compound  space group  system  method  remark  result  measured
intermetallic Sc3Ir2Ag  No. 123  -  DFT-PBEsol  -  bulk modulus 134 GPa  -
intermetallic GaBi  No. 225  -  PET-MAD-S 1.6 (machine-learned potential)  -  volume 26 Å³/atom  -
ilmenite-type MgGeO3  R-3  -2% uniaxial strain along [0001]  DFT-PBEsol  -  volume 10 Å³/atom  unstrained MgGeO3 (R-3): volume 9.67 Å³/atom (diffraction)
aluminum gallium boride (AlGa2B6)  No. 166  -  DFT-PBEsol  -  energy of formation 0.2 eV/atom  -
scandium indium aluminum carbide (Sc2InAlC)  No. 123  -  MS2  -  density of states within about 0.2 eV of the Fermi level 0.163 states/eV per atom  -
Rb3AlH6  Fm-3m  -  DFT-r2SCAN  -  lowest optical phonon at the zone centre (negative if imaginary) -97.80 cm⁻¹; mean electronic relative permittivity 2.957; long-wavelength refractive index (mean over directions) 1.720; birefringence (extraordinary less ordinary index) 0.000  -
SiGe5N8  No. 9  -  DFT (LDA)  -  volume 12 Å³/atom  -
La2Ni2AsP  No. 187  -  MACE-MPA-0 (machine-learned potential)  without LO-TO splitting  top optical phonon 255 cm-1  -